Calculated properties

MnPt₃ (P4/mmm, No. 123) by DFT (PBEsol) (remark: not the ground state) => DOS near E_F (about ±0.2 eV) 1.133 states/eV per atom, average electron speed at the Fermi level 3.915 10⁵ m/s, DOS spin polarization near E_F 39.03 %, largest atomic spin magnetic moment 3.380 μ_B, orbital moment m_orb of the most strongly magnetic element 0.070 μ_B [measured: MnPt3 (Cu3Au type, Pm-3m): ordered moment = 3.6 μB (for Mn, 77 K, atomically ordered)]
TiCoNi2Ge2 (P4mm) by r2SCAN-L => DOS near E_F (about ±0.2 eV) 0.814 states/eV per atom, DOS spin polarization near E_F -28.89 %, largest atomic spin magnetic moment 1.324 μ_B
LaIn₂ (P6/mmm, No. 191), using the GdIn₂ cell parameters by r2SCAN+SOC => DOS near E_F (about ±0.2 eV) 0.584 states/eV per atom
Ni3AgCuGa3 (Pmm2), at 4 GPa by TASK => DOS near E_F (about ±0.2 eV) 0.430 states/eV per atom
NiAgCu₂ (P2/m, No. 10), (100) in-plane biaxial strain of -1% by DFT-LDA => DOS near E_F (about ±0.2 eV) 0.511 states/eV per atom, average electron speed at the Fermi level 5.112 10⁵ m/s, E_strain 2.581 meV atom⁻¹, average of the two in-plane principal stresses (tension taken as positive) -3.428 GPa
orthorhombic SrCuO₂, at p = 10 GPa by r2SCAN meta-GGA => DOS near E_F (about ±0.2 eV) 0.163 states/eV per atom
Pd₆Si (P4/mmm, No. 123), at p = 4 GPa by OFR2 => DOS near E_F (about ±0.2 eV) 0.569 states/eV per atom
V₄FeAl₂O (P3̄m1, No. 164) by DFT (PBEsol) => DOS near E_F (about ±0.2 eV) 0.614 states/eV per atom
CaNiO₂ (P4/mmm, No. 123) by LDA (VWN) => DOS near E_F (about ±0.2 eV) 0.687 states/eV per atom, average electron speed at the Fermi level 2.313 10⁵ m/s, DOS spin polarization near E_F -49.42 %, largest atomic spin magnetic moment 0.358 μ_B
L12 NbCo3 (Pm-3m), -0.8% uniaxial strain along [001] by LDA+SOC => DOS near E_F (about ±0.2 eV) 1.062 states/eV per atom, average electron speed at the Fermi level 2.528 10⁵ m/s
TaNb₂Cr₂N₅ (Imm2, No. 44) by HLE17 => DOS near E_F (about ±0.2 eV) 0.424 states/eV per atom, DOS spin polarization near E_F 8.69 %, largest atomic spin magnetic moment 3.376 μ_B
Hf₂Zr₂CN₃ (P3m1, No. 156) by WC => DOS near E_F (about ±0.2 eV) 0.263 states/eV per atom
Co8NiPd (P3m1) by DFT (PBEsol) => DOS near E_F (about ±0.2 eV) 0.865 states/eV per atom, DOS spin polarization near E_F -61.48 %, largest atomic spin magnetic moment 1.697 μ_B
Mn₃Sn (Fm3̄m, No. 225) by HSE06 hybrid DFT (remark: not the ground state) => DOS near E_F (about ±0.2 eV) 0.540 states/eV per atom, DOS spin polarization near E_F -64.09 %, largest atomic spin magnetic moment 4.245 μ_B [measured: Mn3Sn (P63/mmc): ordered moment = 2.54 μB (single crystal, for Mn, single-crystal neutron diffraction at 300 K)]
Cu₃InS₆ (Cmmm, No. 65) by HSE06 hybrid DFT => DOS near E_F (about ±0.2 eV) 0.422 states/eV per atom
trigonal GST, +4.5% shear, axes [11̄00] and [0001] by LDA+SOC (remark: doubtful: the k-mesh, or the interpolation on it, may be too coarse) => DOS near E_F (about ±0.2 eV) 0.128 states/eV per atom
TaNbNi (P4/nmm, No. 129), using the TaNbPd cell parameters by DFT-LDA => DOS near E_F (about ±0.2 eV) 0.980 states/eV per atom
AuAg6 (R-3m), at 5 GPa by r2SCAN+D3(BJ) => DOS near E_F (about ±0.2 eV) 0.262 states/eV per atom
Lu₆In₂O (Fm3̄m, No. 225) by WC => DOS near E_F (about ±0.2 eV) 0.880 states/eV per atom
UCoGa (P6̄2m, No. 189), (0001) in-plane biaxial strain of +1.6% by r2SCAN meta-GGA (remark: doubtful) => DOS near E_F (about ±0.2 eV) 0.660 states/eV per atom, DOS spin polarization near E_F 4.37 %, largest atomic spin magnetic moment 1.830 μ_B, E_strain 3.800 meV atom⁻¹, average of the two in-plane principal stresses (tension taken as positive) 2.465 GPa
Cu₃ZnTe₄ (P4̄3m, No. 215) by DFT (PBEsol) => DOS near E_F (about ±0.2 eV) 0.549 states/eV per atom
Cr₄Sn (I4/m, No. 87) by HSE06 hybrid DFT => DOS near E_F (about ±0.2 eV) 0.351 states/eV per atom, polycrystalline shear modulus in the Voigt-Reuss-Hill approximation 131.4 GPa, modulus of elasticity (Hill average) 331.1 GPa, elastic modulus C11 400.0 GPa, elastic modulus C12 143.3 GPa, elastic modulus C13 139.8 GPa
RuNi₂Al₃ (P3̄m1, No. 164), (112̄0) in-plane biaxial strain of +1.5% by HSEsol => DOS near E_F (about ±0.2 eV) 0.337 states/eV per atom, E_strain 5.615 meV atom⁻¹, average of the two in-plane principal stresses (tension taken as positive) 4.631 GPa
Ba₂Sr₂LiZn (Amm2, No. 38) by BEEF-vdW => DOS near E_F (about ±0.2 eV) 1.194 states/eV per atom
Hf₃S₅Te (P3m1, No. 156) by DFT-LDA => DOS near E_F (about ±0.2 eV) 0.201 states/eV per atom
SrCuGe3 (I4mm) by BEEF-vdW => DOS near E_F (about ±0.2 eV) 0.263 states/eV per atom
hexagonal tungsten carbide (P6̄m2, No. 187), (112̄0) in-plane biaxial strain of +1.5% by HSE06 hybrid DFT => DOS near E_F (about ±0.2 eV) 0.083 states/eV per atom, E_strain 13.87 meV atom⁻¹, average of the two in-plane principal stresses (tension taken as positive) 14.27 GPa
Al₂GaP₃ (Immm, No. 71) by HSE06 hybrid DFT => DOS near E_F (about ±0.2 eV) 0.337 states/eV per atom
TiNb₂Si₂ (P4/mbm, No. 127) by TPSS => DOS near E_F (about ±0.2 eV) 0.282 states/eV per atom
InAl3PBi3 (Pmm2) by DFT (PBEsol) => DOS near E_F (about ±0.2 eV) 0.065 states/eV per atom
MnPdCo₃Ni₃ (Amm2, No. 38) by r2SCAN meta-GGA => DOS near E_F (about ±0.2 eV) 0.748 states/eV per atom, DOS spin polarization near E_F -62.12 %, largest atomic spin magnetic moment 3.490 μ_B
Zr₂Sn (P4/nmm, No. 129) by SCAN => DOS near E_F (about ±0.2 eV) 0.744 states/eV per atom